First-principles data

Crystal  Symmetry  System  experiment  Functional  Result
Sr2AuZn  P2_1/m, monoclinic  -  -  BEEF-vdW  average DOS within approximately ±0.2 eV of the Fermi level 0.682 states/eV per atom
VMo3  Fm-3m, cubic  under 7.5 GPa  -  GGA-PBEsol  spectral reflectance at 589 nm 57.58 %; index of refraction at 193 nm 0.830
Fe3Ge  Pm-3m, cubic  under uniaxial strain of +2% in the [001] direction, other dimensions fixed  unstrained Fe3Ge (Pm-3m): ordered moment 2.2 μB (for Fe, magnetization and Mossbauer spectroscopy)  PBEsol+SOC  average DOS within approximately ±0.2 eV of the Fermi level 0.789 states/eV per atom; largest local magnetic moment (spin contribution) 2.152 μ_B; largest orbital moment magnitude on any atom 0.064 μ_B
Ni2FeTaO6  R3, rhombohedral  -  -  PET-OMat-S (machine-learned potential)  elastic modulus C44 78.27 GPa; Poisson's ratio (Voigt–Reuss–Hill average) 0.306; polycrystalline longitudinal sound velocity 6.425 km s⁻¹; S-wave velocity of the polycrystalline material 3.396 km s⁻¹; ΘD (elastic) 511.8 K
ScAl2Ga6  P6/mmm, hexagonal  -  -  vdW-DF3-opt2  average DOS within approximately ±0.2 eV of the Fermi level 0.467 states/eV per atom
TiNi4  R-3m, rhombohedral  -  -  r²SCAN  elastic modulus C13 122.8 GPa; elastic modulus C33 345.8 GPa; elastic modulus C44 55.44 GPa; largest local magnetic moment (spin contribution) 0.783 μ_B; Poisson's ratio (Voigt–Reuss–Hill average) 0.346; polycrystalline longitudinal sound velocity 5.657 km s⁻¹
LiSc2NbO6  R3, rhombohedral  -  -  HSE06+BSE  Eb (lowest direct exciton) 1.144 eV; energy of the first bright exciton 4.694 eV; absorption edge at α = 10 μm⁻¹ 4.621 eV; spectral reflectance at 589 nm 14.04 %; index of refraction at 589 nm 2.199
Ge4SSe3  Pm, monoclinic  -2% [010] uniaxial strain  -  r2SCAN+rVV10  atomic volume 23 Å3/atom